- Al2PAs [R-3m]: r2SCAN meta-GGA (remark: doubtful) avg. Fermi velocity v_F 7.579 10⁵ m/s
- RuPt2Ni3Si3 [No. 38]: SevenNet-l3i5 (machine-learned potential) (remark: without LO-TO splitting) ω_max(Γ) 390 1/cm
- PtPN3 [Amm2]: DFT-LDA (remark: doubtful: it relaxed to a cell whose proportions differ from the given one's by over 8%) volume per atom 14.1 Å3/atom
- GeSi7 [P-43m], +2% uniaxial strain along [111], other dimensions held: GFN1-xTB (tight binding) lowest zone-center optical phonon frequency (negative if imaginary) 103.6 1/cm
- BiSb5Te9, sheet: LAK electron affinity χ 4.31 eV
- MnFeI4, sheet: PBEsol+U (remark: not the ground state) net magnetic moment μ 1.50 μB per atom
- Ba3In2O6 [No. 139], -1.6% (100) biaxial strain: PBEsol0 calculated smallest direct gap 3.418 eV
- cubic perovskite AgMgF3 [Pm-3m]: PBE+D3(BJ) volume per atom 12.2 Å3/atom
- HgMnSSe [No. 8], (001) biaxial strain, ε_∥ = +4.5%, ε_⊥ = 0: GGA-PBEsol net magnetic moment μ 0.00 μB per atom
- MgZnO2 [No. 156]: DFT-LDA (remark: doubtful: it includes the strain energy of another functional's geometry) energy relative to the ordered P-3m1 structure -6.728 meV atom⁻¹
- HfZr2Ti3N6 [C2/m], -0.5% biaxial strain in the (001) plane: r2SCAN meta-GGA electronic DOS in a window of about ±0.4 eV centered on the Fermi energy 0.417 states/eV per atom, strain energy 1.080 meV atom⁻¹, mean in-plane stress σ_∥ (positive = tensile) -2.929 GPa
- α-Hf, -0.75% (10-10) biaxial strain: GGA-PBEsol lowest zone-center optical phonon frequency (negative if imaginary) 79.65 1/cm
- NbMoN2 [No. 194], +3% (0001) biaxial strain: GGA-PBE out-of-plane strain ε_⊥ for the (0001) orientation -1.488 %
- TiCoPtAl [No. 47], -1.6% (001) biaxial strain: GGA-PBE lattice constant a 3.315 Å, lattice parameter b 3.967 Å, cell parameter along the c axis 4.224 Å, calculated density 9.830 g/cm3, mean NN distance 2.585 Å, shortest bond length from Ti to its first coordination sphere 2.585 Å
- YScAl2N4 [No. 10], -1.5% (001) biaxial strain: DFT-LDA strain energy 8.136 meV atom⁻¹, mean in-plane stress σ_∥ (positive = tensile) -8.431 GPa
- FeB-type MnB [Pnma], -1% uniaxial strain along [100]: GGA-PBE lattice constant a 5.387 Å, lattice parameter b 2.989 Å, cell parameter along the c axis 4.122 Å, calculated density 6.581 g/cm3, mean NN distance 1.982 Å, shortest bond length from Mn to its first coordination sphere 2.158 Å; vs experiment: MnB (Pnma): a = 5.56, b = 2.977, c = 4.145 Å (diffraction, on the paper's own axes); unstrained MnB (Pnma): density = 6.2 g/cm³ (288 K)
- InGa3Se4 [P3m1]: PBE+D3 formation energy from the elements -0.57 eV/atom
- Sc2SnO5 [Cmcm]: GGA-PBEsol volume per atom 13.4 Å3/atom
- NbTi3Si4 [Pmmm], -0.75% biaxial strain in the (100) plane: GGA-PBE volume per atom 14.8 Å3/atom
- MgZnSe2 [No. 26]: GGA-PBE calculated band gap 1.79 eV
- TiSiO4 [No. 216]: PET-OMat-S (machine-learned potential) Voigt–Reuss–Hill shear modulus 26.35 GPa, E_VRH 73.31 GPa, elastic stiffness constant C11 134.7 GPa, elastic stiffness constant C12 100.5 GPa, elastic stiffness constant C44 35.26 GPa
- AuInS2 [No. 156]: MACE-MPA-0 (machine-learned potential) bulk elastic modulus 32 GPa
- Ba3B2N4 [No. 19], +1.6% (001) biaxial strain: GGA-PBEsol mean in-plane stress σ_∥ (positive = tensile) 1.401 GPa
- CdHgSSe [No. 156], ε_[11-20] = -1.5%, uniaxial: PET-OMat-S (machine-learned potential) volume per atom 28.3 Å3/atom
- GaAlSb2 [No. 160], ε_[11-20] = -4.5%, uniaxial: PBE0@PBE calculated smallest direct gap 1.438 eV
- 1T-PtSe2 [P-3m1], at 1 GPa: DFT-LDA electronic DOS in a window of about ±0.2 eV centered on the Fermi energy 0.255 states/eV per atom, avg. Fermi velocity v_F 4.870 10⁵ m/s
- alpha-NaCoO2, ε_[1-100] = +1%, uniaxial: GGA-PBEsol (remark: without LO-TO splitting) ω_max(Γ) 573 1/cm; vs experiment: unstrained NaCoO2 (R-3m): highest zone-centre phonon = 586 cm⁻¹ (powder, Raman scattering)
- normal spinel MgGa2O4: PET-MAD-S 1.6+D3(BJ) (machine-learned potential) volume per atom 10.3 Å3/atom
- In3P2As [Cc], +0.5% uniaxial strain along [001]: GFN1-xTB (tight binding) strain energy 0.126 meV atom⁻¹, tension-positive uniaxial stress 0.302 GPa
- ilmenite-type ZnSiO3 [No. 148]: GGA-PBEsol (remark: doubtful: it includes the strain energy of another functional's geometry) ΔE (vs. Ibam phase) 13.69 meV atom⁻¹
- HfW2Mo3N6 [No. 164], under 8 GPa pressure: GGA-PBEsol volume per atom 9.9 Å3/atom
- WSiGe [No. 153], ε_[0001] = -0.75%, uniaxial: GGA-PBEsol calculated band gap 0.00 eV